Computed values

Compound & Space group & System & measured & Theory & Volume per atom [A^3/atom] \\
\hline
Hf₂O₈TaTi & No. 25 & - & - & GGA-PBEsol & 10 \\
ordered Ge₁.₅Si₁.₅N₄ & No. 6 & under uniaxial strain of -2.25% in the [010] direction & - & PET-MAD-S 1.6 (machine-learned potential) & 11 \\
ordered CdSe₀.₅Te₀.₅ & No. 115 & +3% (001) biaxial strain & - & GGA-PBEsol & 32 \\
As₂Ga₂InSb & No. 119 & - & - & PET-OMat-S (machine-learned potential) & 28 \\
B1 InSb & - & - & InSb (F-43m): volume = 33.85 Å³/atom (diffraction) & GGA-PBEsol & 28 \\
YInN2 & P4/mmm & - & - & GGA-PBEsol & 14 \\
N₆Sc₅Y & No. 10 & - & - & GGA-PBEsol & 12 \\
MoNbSSe₃ & No. 156 & -1.5% (0001) biaxial strain & - & GFN1-xTB (tight binding) & 18 \\
Na3P & Fm-3m & - & Na3P (P63/mmc): volume = 23.32 Å³/atom (165 K, diffraction) & r²SCAN & 21 \\
CdCs₂FeGe₆N₆ & No. 225 & - & - & GGA-PBE & 31 \\
Al₃FeLa₄O₁₂ & No. 229 & -1.2% (001) biaxial strain & - & SevenNet-0 (machine-learned potential) & 11 \\
HfPbS₃ & No. 221 & - & HfPbS3 (Pnma): volume = 23.40 Å³/atom (diffraction) & DFT-LDA & 23 \\
Ca3Fe2W2O12 & Pm & - & - & PBE+U & 12 \\
hcp Ag & - & +3% (0001) biaxial strain & unstrained Ag (P63/mmc): volume = 17.81 Å³/atom (diffraction) & PBE+D3(BJ) & 18 \\
ordered Hf₀.₅Zr₀.₅O₂ & No. 59 & -3% (001) biaxial strain & - & GGA-PBEsol & 10 \\
AsNi₂PSe₆ & No. 8 & -1.2% (001) biaxial strain & - & DFT-LDA & 20 \\
Al₂Ga₄N₅Sb & No. 6 & - & - & GGA-PBEsol & 13 \\
As₂PbSi & No. 156 & - & - & GGA-PBEsol & 27 \\
Nb₂O₉Pb₄ & No. 164 & - & - & r²SCAN & 16 \\
Ga5AsSb4 & I-4m2 & +2% biaxial strain in the (110) plane & - & MACE-MPA-0 (machine-learned potential) & 29 \\
Au₂CdNiZn₄ & No. 166 & - & - & GGA-PBEsol & 15 \\
GeNiSi & No. 216 & +2% (001) biaxial strain & - & PET-MAD-S 1.6 (machine-learned potential) & 14 \\
Ca2Ag2CTe & P-6m2 & - & - & PET-OMat-S (machine-learned potential) & 23 \\
half-Heusler GdPtSb & - & - & - & CHGNet 0.3.0 (machine-learned potential) & 25 \\